First-principles data

Within r2SCAN, GdPb3 in Pm-3m is found to have a shear modulus μ of 12 GPa and an E of 33 GPa.
Within r2SCAN, monoclinic Bi3Te2S2 in C2/m is found to have a majority-minus-minority spin polarisation of the current of 0.00 %, a lowest plasma frequency ωp along any direction of 1.52 eV, a highest Drude plasma frequency along any direction of 4.00 eV, a ρλ figure of merit of 32.7 10⁻¹⁶ Ω m², a resistivity times electron mean free path along the axis where the product is smallest of 18.5 10⁻¹⁶ Ω m² and a ρλ figure of merit along the least favorable axis of 95.4 10⁻¹⁶ Ω m².
Within HSE06, tetragonal ordered In0.75Ga0.25P in I-42m is found to have a computed band-gap energy of 1.61 eV. Experiment gives In0.75Ga0.25P (P63mc) a band gap of 1.6 eV (nanostructure, 10 K, photoluminescence assigned to band-to-band emission).
Within r2SCAN, pyrite-type CdSe2 in Pa-3 is found to have a shear modulus μ of 21 GPa and an E of 57 GPa.
tetragonal BeIn2Te4 in I-4 was studied in DD-RSH-CAM with spin-orbit coupling, where its computed DD-RSH-CAM minimum direct gap minus fundamental gap equals 0.00 eV.
Within r2SCAN, the (0001) face of rhombohedral Y2Mn5Co12 in R-3m is found to have an E_surf of 1.83 J/m2.
The (111) face of cubic strontium nitrate in Pa-3 was studied in r2SCAN, where its ionization potential (IP) equals 7.96 eV.
Within r2SCAN, trigonal ordered Cd0.2Zn0.8Te in P3m1 is found to have a ρ_calc of 5.63 g/cm3, a formation energy with respect to competing phases of 19 meV atom⁻¹ and a cohesive energy of 2.38 eV atom⁻¹.